According to r²SCAN, PbGe3 (Cmcm, orthorhombic) (remark: without LO-TO splitting) has an ω_max(Γ) of 260 cm^-1.
At the PBEsol level, Ga3In3N5As (P3m1, trigonal) shows an electronic density of states near the Fermi level (within about 0.4 eV) of 0.172 states/eV per atom.
According to optB86b-vdW, D022 Pd3Nb (I4/mmm, tetragonal) has a calculated electronic band gap of 0.0 eV.
At the PBEsol level, Zn2Au2MgBa (P-3m1, trigonal) (remark: doubtful) shows a Drude plasma energy ħω_p along the c axis of 2.723 eV and a product of resistivity and electron mean free path along the c direction of 34.66 10⁻¹⁶ Ω m².
According to HSE06, Y2Ru2Ga (Immm) has an average volume per atom of 20 Å^3/atom.
According to HISS, ordered Mg0.25Cd1.75C (P-43m, cubic) has a calculated electronic band gap of 0.0 eV.
According to HISS, AgAsO3 (C2/m, monoclinic) has a calculated electronic band gap of 3.0 eV.
According to vdW-DF3-opt2, Zr3Si3N8 (R-3m, rhombohedral) has an average volume per atom of 11 Å^3/atom.
According to PBEsol, ordered Sc0.5In0.5N (R3m, rhombohedral) (remark: doubtful) has an average high-frequency dielectric constant of 7.397 and a directionally averaged long-wavelength refractive index of 2.720.
According to r2SCAN50, FeOCl-type zirconium chloronitride has a calculated minimum direct band gap of 5.771 eV. In experiments on ZrNCl (R-3m), the smallest direct gap is 3.4 eV (at an unstated temperature, by optical absorption).
According to PBEsol, NbSbO5 (P4/n, tetragonal) has a mh* (harmonic average over directions) of 3.367 m_e, a modulus of rigidity (Hill average) of 38.30 GPa, a Hill Young's modulus EH of 91.54 GPa, an elastic stiffness c11 of 94.40 GPa and an elastic stiffness c12 of 8.55 GPa.
According to PBEsol, IrPt5Si3 (Amm2, orthorhombic) has a bulk modulus B0 of 226 GPa.
According to LDA, lithium selenogallate (LiGaSe2) (I-42d, tetragonal) has a mh* (harmonic average over directions) of 0.414 m_e, a modulus of rigidity (Hill average) of 17.67 GPa, a Hill Young's modulus EH of 46.61 GPa, an elastic stiffness c11 of 58.27 GPa and an elastic stiffness c12 of 29.65 GPa.
According to SOGGA, Bi2CsF7 (Cmmm, orthorhombic) (+0.75% uniaxial strain along [001]) has a strain-induced change in total energy of 0.263 meV per atom and a stress along the uniaxial loading direction (positive for tension) of 0.977 GPa.
At the r2SCAN+D3(BJ) level, ordered ZnSi0.5Ge0.5Se3 (R3, rhombohedral) (+1.5% uniaxial strain along [0001], other dimensions held) shows a mean nearest-neighbour distance of 2.398 Å, a smallest first-neighbour distance of silicon of 2.471 Å and a longest center-to-vertex distance in the Si coordination polyhedron of 2.478 Å.
At the r²SCAN level, GaPdLa2 (Amm2, orthorhombic) shows a lowest zone-center optical phonon frequency (negative if imaginary) of 48.18 cm^-1.